| formula | symmetry | case | theory | remark | result | measured |
|---|---|---|---|---|---|---|
| Cs2SnCl2I2 | I4/mmm | (100) plane strained biaxially by +1.6%, remaining dimensions unchanged | hybrid DFT (HSE06) | - | mean nearest-neighbor separation 3.216 Å; shortest Sn nearest-neighbour distance 2.819 Å; longest Sn bond length in the first coordination shell 2.864 Å | - |
| ordered Ga0.25Al0.75N | R3m | +2% biaxial strain parallel to (0001) | PBEsol on HSE06 bands+SOC | - | one-third of the trace of the electron mobility tensor at 300 K 547.1 cm²/(V s); average electron mobility in the strained plane at 300 K 570.5 cm²/(V s); out-of-plane electron mobility at 300 K under in-plane strain 500.3 cm²/(V s); 300 K hole mobility μ_p, avg. over crystal directions 25.22 cm²/(V s); average μ_h in the strain plane at 300 K 37.47 cm²/(V s); hole mobility perpendicular to the strained plane at 300 K 0.711 cm²/(V s) | Ga0.25Al0.75N (alloy, P63mc): electron mobility = 21.1 cm²/(V s) (film, 9.5e+18 carriers per cm³, n-type, Si-doped) |
| Ag5Pt | Pmmm | - | EAM (force field) | - | bulk modulus 116 GPa | - |
| FeB2O4 | C2/c | - | DFT (r2SCAN) | not the ground state | minimum optical phonon frequency ω_min at the Γ point (imaginary modes negative) 193.6 cm^-1 | - |
| K2ThBr6 | P-31m | +1% axial strain in the [11-20] direction | HSEsol | - | theoretical bandgap 5.5 eV | - |
| Sr2ScO4 | I4/mmm | - | DFT-PBEsol | - | Voigt–Reuss–Hill shear modulus 51.23 GPa; modulus of elasticity (Hill average) 132.9 GPa; elastic modulus C11 207.6 GPa; elastic modulus C12 39.22 GPa; elastic modulus C13 70.72 GPa; elastic modulus C33 211.9 GPa | - |
| Al5N3As2 | Cm | - | MACE-MPA-0 (machine-learned potential) | doubtful: it relaxed to a cell whose proportions differ from the given one's by over 8% | Voigt–Reuss–Hill shear modulus 55.71 GPa; modulus of elasticity (Hill average) 146.2 GPa; VRH Poisson's ratio 0.312; empirical-model Hv 8.412 GPa; v_L (polycrystal) 7.425 km s⁻¹; transverse elastic wave velocity in the polycrystal 3.882 km s⁻¹ | - |
| Cu2Ag | Cmcm | - | hybrid DFT (HSE06) | - | DOS within ~0.2 eV of E_F 0.244 states/eV per atom | - |
| B4CO4 | I-4 | pressurized to 10 GPa | PET-OMAD-S (machine-learned potential) | - | κ_l,avg (300 K) 188.1 W/m-K; lattice thermal conductivity perpendicular to the c axis at 300 K 194.6 W/m-K; lattice thermal conductivity parallel to c (300 K) 175.1 W/m-K; lattice thermal conductivity (κ_xx + κ_yy + κ_zz)/3 at 300 K with one isotope per element 203.5 W/m-K | - |
| MgCd2HgS4 | Pm | -2.4% uniaxial strain along [001] | rSCAN | - | theoretical bandgap 1.5 eV | - |
| Cs2AgBiBr6 | Fm-3m | pressurized to 1 GPa | HSE06@PBE | - | theoretical minimum vertical band gap 3.247 eV | Cs2AgBiBr6 (Fm-3m): smallest direct gap = 2.5 eV (film, optical absorption) |
| TiNb3C2N2 | I4/mmm | - | PET-MAD-S 1.6 (machine-learned potential) | - | elastic modulus C44 100.9 GPa; VRH Poisson's ratio 0.274; v_L (polycrystal) 7.832 km s⁻¹; transverse elastic wave velocity in the polycrystal 4.369 km s⁻¹; Debye temperature (elastic) 655.2 K | - |